DFT results

## dolomite-type MgCdC2O6 (space group R-3)
GLLB-SC results
remark: doubtful
directional harmonic mean hole mass ⟨1/m<sub>h</sub>*⟩⁻¹: 3.764 m₀

## titanium platinum selenide Ti<sub>2</sub>Pt<sub>3</sub>Se<sub>10</sub> (space group P-3m1), biaxial ε<sub>∥</sub> = +2.4%, (0001) plane
GFN1-xTB (tight binding) results
electronic density of states near the Fermi level (within about 0.4 eV): 0.842 states/eV per atom
strain energy per atom: 5.398 meV/atom
average of the two in-plane principal stresses (tension taken as positive): 2.052 GPa

## β-gallium nitride
GGA-PBEsol results
theoretical smallest direct gap: 1.502 eV
measured: band gap = 3.28 eV

## Li2BiCl5 (space group I4/m)
GGA-PBE results
volume: 25.9 A^3/atom

## lithium bismuth lead oxide LiBiPb<sub>2</sub>O<sub>6</sub> (space group P4/mmm)
GGA-PBE results
remark: doubtful
electronic density of states near the Fermi level (within about 0.2 eV): 0.085 states/eV per atom

## In<sub>3</sub>PSb<sub>2</sub> (space group I4/mmm), uniaxial strain ∥ [100]: +0.8%
r²SCAN results
cell parameter along the c axis: 17.73 angstrom
volumetric mass density: 6.594 g/cc
mean nearest-neighbour distance: 2.833 angstrom
shortest bond length from Sb to its first coordination sphere: 2.979 angstrom
distance from Sb to its farthest first-shell neighbor: 3.194 angstrom
average transverse strain: -0.268 %

## potassium bismuth hafnium oxide KBiHf<sub>2</sub>O<sub>6</sub> (space group Pmm2), uniaxial strain ∥ [100]: +3%
GGA-PBEsol results
remark: doubtful
conduction-band effective mass: 1.39 m₀

## lead iodide, 2D slab, under an in-plane biaxial strain of -1%
GGA-PBEsol results
theoretical energy band gap: 2.48 eV

## luzonite-type InGa<sub>3</sub>P<sub>4</sub>
GGA-PBEsol results
conduction-band effective mass: 0.12 m₀

## intermetallic TiTa<sub>3</sub>Ru<sub>4</sub> (space group Cmmm)
GGA-PBE results
E<sub>form</sub>: -0.41 eV per atom

## intermetallic WMoAl<sub>10</sub> (space group P312), uniaxial strain ∥ [11-20]: -1%
EAM (force field) results
strain energy per atom: 0.370 meV/atom
uniaxial stress (+ tensile, − compressive): -0.749 GPa

## intermetallic NbSn<sub>2</sub> (space group Fddd), uniaxial strain ∥ [001]: -2.4%
vdW-DF2 results
electronic density of states near the Fermi level (within about 0.4 eV): 0.518 states/eV per atom

## vanadium iron iridium germanide VFeIrGe (space group F-43m)
SevenNet-l3i5 (machine-learned potential) results
remark: not the ground state; without LO-TO splitting
maximum zone-center phonon frequency (no LO-TO splitting): 218 cm-1

## SrCu2O2 (space group I41/amd), +3% biaxial strain in the (001) plane
GGA-PBE results
unit-cell edge length a: 5.711 angstrom
cell parameter along the c axis: 9.683 angstrom
volumetric mass density: 5.189 g/cc
mean nearest-neighbour distance: 1.978 angstrom
shortest bond length from Cu to its first coordination sphere: 1.864 angstrom
distance from Cu to its farthest first-shell neighbor: 1.864 angstrom
measured: unstrained SrCu2O2 (I41/amd): a = 5.48 Å (single crystal, X-ray diffraction), density = 5.51 g/cm³ (single crystal, direct density measurement)

## intermetallic Ir<sub>3</sub>Pt (space group Cmmm), uniaxial strain ∥ [100]: +2.4%
GGA-PBE results
unit-cell edge length a: 5.629 angstrom
lattice constant b: 7.712 angstrom
cell parameter along the c axis: 2.753 angstrom
volumetric mass density: 21.45 g/cc
mean nearest-neighbour distance: 2.753 angstrom
shortest bond length from Ir to its first coordination sphere: 2.753 angstrom

## iron zinc chromium oxide FeZnCr<sub>4</sub>O<sub>8</sub> (space group Cm)
PBE+U results
E<sub>form</sub>: -2.22 eV per atom

## nickel indium antimonide Ni<sub>2</sub>InSb (space group Fm-3m), under an applied pressure of 4 GPa
GGA-PBEsol results
volume: 15.2 A^3/atom

## TiTa2WCo8 (space group P3m1)
MACE-MPA-0 (machine-learned potential) results
remark: without LO-TO splitting
maximum zone-center phonon frequency (no LO-TO splitting): 336 cm-1

## BiSn<sub>3</sub>Sb<sub>5</sub>Te<sub>12</sub>, 2D slab
r²SCAN+rVV10 results
electron affinity χ: 4.25 eV

## tungsten molybdenum sulfide WMo<sub>3</sub>S<sub>8</sub> (space group P-6m2), biaxial ε<sub>∥</sub> = -2.4%, (0001) plane
rVV10 results
min. optical phonon freq. at Γ (imag. as negative): 18.98 cm-1

## calcium palladium fluoride CaPdF<sub>6</sub> (space group R-3)
GGA-PBEsol results
unit-cell edge length a: 5.224 angstrom
cell parameter along the c axis: 14.54 angstrom
volumetric mass density: 3.775 g/cc
mean nearest-neighbour distance: 1.956 angstrom
shortest bond length from F to its first coordination sphere: 1.912 angstrom
distance from F to its farthest first-shell neighbor: 1.912 angstrom
measured: a = 5.19 Å (powder), density = 3.8 g/cm³ (LiSbF6 type, direct density measurement)

## mercury zinc selenide HgZnSe<sub>2</sub> (space group R3m)
PBE+D3(BJ) results
theoretical energy band gap: 0.00 eV

## intermetallic AgAl (space group P-6m2), biaxial ε<sub>∥</sub> = +1.6%, (0001) plane
revPBE+D3(BJ)+SOC results
theoretical energy band gap: 0.00 eV

## GaB<sub>3</sub>As<sub>2</sub>Sb<sub>2</sub> (space group P3m1), uniaxial strain ∥ [0001]: +0.8%
SevenNet-l3i5 (machine-learned potential) results
strain energy per atom: 0.604 meV/atom
uniaxial stress (+ tensile, − compressive): 1.349 GPa